Q: What does LDA give for cubic LaAl6 in Pm-3m, no. 221?
A: The formation energy is 0.60 eV per atom.

Q: What does PBEsol give for PbCdTe2 in C2/m?
A: The formation energy is -0.31 eV per atom.

Task: estimate the r2SCAN result for a sheet of LaTe2I2.
Answer: formation energy -1.30 eV per atom

Q: What does PBE give for monoclinic ordered PdNiGe0.5Si1.5 in Pm, no. 6 (remark: doubtful: it includes the strain energy of another functional's geometry)?
A: The formation energy is -0.41 eV per atom.

Task: estimate the r2SCAN result for monoclinic Nb5Pt3Si8 in Pm, no. 6.
Answer: formation energy -0.48 eV per atom

Task: estimate the PBE+D3(BJ) result for rhombohedral WSSe in R3m, no. 160.
Answer: formation energy -0.76 eV per atom

Q: What does PET-OMat-S (machine-learned potential) give for rock-salt PbSe in Fm-3m (remark: doubtful: it includes the strain energy of another functional's geometry)?
A: The formation energy is -0.57 eV per atom.
Experiment gives it a formation enthalpy of -99.2 kJ/mol (give or take 0.031, by oxide-melt solution calorimetry).

Task: estimate the vdW-DF-cx result for rhombohedral Y3GaN4 in R-3m, no. 166.
Answer: formation energy -1.69 eV per atom

Q: What does optB86b-vdW give for monoclinic ordered Mg0.2Hg0.6Zn0.2Te in Cm, no. 8 (remark: doubtful: it includes the strain energy of another functional's geometry)?
A: The formation energy is -0.28 eV per atom.

Q: What does PBE give for K2Na3Br5 in I4/mmm (remark: doubtful: it includes the strain energy of another functional's geometry)?
A: The formation energy is -1.69 eV per atom.

Q: What does MACE-MPA-0 (machine-learned potential) give for tetragonal Hf3GeO8 in P4/mmm, no. 123?
A: The formation energy is -3.01 eV per atom.

Q: What does PET-MAD-S 1.6+D3(BJ) (machine-learned potential) give for triclinic YScN2 in P-1, no. 2?
A: The formation energy is -2.12 eV per atom.

Q: What does MACE-MPA-0 (machine-learned potential) give for hexagonal AgNi4In in P-6m2, no. 187?
A: The formation energy is 0.18 eV per atom.

Task: estimate the PET-MAD-S 1.6 (machine-learned potential) result for orthorhombic ordered Ga0.4Al0.6P0.4As0.6 in Imm2, no. 44.
Answer: formation energy -0.58 eV per atom

Task: estimate the PBEsol result for cubic hafnia.
Answer: formation energy -3.56 eV per atom
In the lab, HfO2 (phase not stated) shows a formation enthalpy of -271 kcal/mol, or -3.92 eV/atom (298 K).

Q: What does r2SCAN+rVV10 give for Al4O3 in P21/m (remark: doubtful: it includes the strain energy of another functional's geometry)?
A: The formation energy is -2.08 eV per atom.

Q: What does PET-OMat-S (machine-learned potential) give for Pb2BiTaS6 in C2/m?
A: The formation energy is -0.53 eV per atom.

Q: What does PBE give for trigonal YVZr2 in P3m1, no. 156?
A: The formation energy is 0.28 eV per atom.

Task: estimate the r2SCAN result for hexagonal CdSb (cadmium antimonide) in P63/mmc, no. 194 (remark: doubtful: it includes the strain energy of another functional's geometry).
Answer: formation energy 0.11 eV per atom
In the lab, CdSb (Pbca) shows a formation enthalpy of -14.4 kJ/mol, or -0.0746 eV/atom (298 K).

Q: What does PBEsol give for cubic AuIn in Pm-3m, no. 221 (remark: doubtful: it includes the strain energy of another functional's geometry)?
A: The formation energy is -0.08 eV per atom.
In the lab, AuIn (phase not stated) shows a formation enthalpy of -0.234 eV/atom (298.15 K).

Task: estimate the r2SCAN result for Sn4S5Se2Te in Cm.
Answer: formation energy -0.41 eV per atom

Task: estimate the MS2 result for rhombohedral ZrAlCSi in R3m, no. 160 (remark: doubtful: it includes the strain energy of another functional's geometry).
Answer: formation energy -0.24 eV per atom

Task: estimate the SevenNet-l3i5 (machine-learned potential) result for SrMgOTe in Cmcm.
Answer: formation energy -1.85 eV per atom

Task: estimate the RPBE result for TiN (titanium nitride).
Answer: formation energy -1.55 eV per atom
Experimentally, it has a formation enthalpy of -80.5 kcal/mol (face-centred cubic).

Task: estimate the PBE+D3(BJ) result for trigonal ordered SnSSe0.5Te0.5 in P3m1, no. 156.
Answer: formation energy -0.33 eV per atom

Q: What does r2SCAN+rVV10 give for monoclinic TiTaWN3 in Pm, no. 6 (remark: doubtful: it includes the strain energy of another functional's geometry)?
A: The formation energy is -1.32 eV per atom.

Q: What does PBE give for Cd2SSe in Cm?
A: The formation energy is -0.62 eV per atom.

Q: What does PET-OMat-S (machine-learned potential) give for tetragonal CuMnAs in P4/nmm?
A: The formation energy is -0.02 eV per atom.

Task: estimate the PBE result for LaBiScAlO6 in P4/n (remark: doubtful: it includes the strain energy of another functional's geometry).
Answer: formation energy -2.82 eV per atom

Task: estimate the LAK result for trigonal ordered Hf0.8Zr0.2Se2 in P-3m1, no. 164 (remark: doubtful: it includes the strain energy of another functional's geometry).
Answer: formation energy -1.45 eV per atom

Task: estimate the rev-vdW-DF2 result for trigonal TaPbCSn in P3m1, no. 156.
Answer: formation energy 1.07 eV per atom

Task: estimate the LAK result for orthorhombic Au2Se3 (gold(III) selenide) in Fdd2, no. 43 (remark: doubtful: it includes the strain energy of another functional's geometry).
Answer: formation energy -0.01 eV per atom